How well do first-principles methods describe In2S3 (I41/amd)?

Lattice constant c
- calculated, r2SCAN meta-GGA: 32.64 Å
- calculated, DFT-LDA: 32.21 Å
- expt.: 32.33 Å (β, tetragonal, spinel type)
- expt.: 32.358 Å (tetragonal beta, ordered-vacancy defect spinel, 309 K, synchrotron powder XRD)
- expt.: 32.24 Å (β, single crystal, X-ray Weissenberg)

Static dielectric constant
- calculated, r2SCAN meta-GGA: 12.6
- calculated, r²SCAN+rVV10: 12.3
- expt.: 13.5

Formation energy
- calculated, DFT (PBEsol): -0.599 eV/atom
- calculated, vdW-DF3-opt2: -0.676 eV/atom
- calculated, DFT-LDA: -0.668 eV/atom
- calculated, r²SCAN+D3(BJ): -0.851 eV/atom
- calculated, HSE06 hybrid DFT: -0.679 eV/atom
- calculated, r2SCAN meta-GGA: -0.767 eV/atom
- calculated, r²SCANh: -0.792 eV/atom
- calculated, PET-MAD-S 1.6 (machine-learned potential): -0.795 eV/atom
- calculated, MACE-MPA-0 (machine-learned potential): -0.558 eV/atom
- calculated, r²SCAN+rVV10: -0.842 eV/atom
- expt.: -85 kcal/mol, or -0.737 eV/atom (formation enthalpy, 298 K)
- expt.: -355.6 kJ/mol, or -0.7371 eV/atom (formation enthalpy, 298 K)
- expt.: -82.8 kcal/mol, or -0.718 eV/atom (formation enthalpy, Knudsen mass spectrometry)

Lattice constant a
- calculated, r2SCAN meta-GGA: 7.678 Å
- calculated, DFT-LDA: 7.567 Å
- expt.: 10.72 Å (β)

Highest zone-center phonon (calculated without LO-TO splitting)
- calculated, r²SCAN+rVV10: 372 cm⁻¹
- calculated, r2SCAN meta-GGA: 364 cm⁻¹
- expt.: 367 cm⁻¹ (tetragonal defect spinel, Raman scattering)
- expt.: 368 cm⁻¹ (beta, 300 K, Raman)

Volume
- calculated, r²SCANh: 23.87 Å³/atom
- calculated, HSE06 hybrid DFT: 24.01 Å³/atom
- calculated, r2SCAN meta-GGA: 24.06 Å³/atom
- calculated, PET-MAD-S 1.6 (machine-learned potential): 23.93 Å³/atom
- calculated, r²SCAN+rVV10: 23.68 Å³/atom
- calculated, DFT-LDA: 23.05 Å³/atom
- calculated, MACE-MPA-0+D3(BJ) (machine-learned potential): 23.6 Å³/atom
- expt.: 23.49 Å³/atom (293 K, diffraction)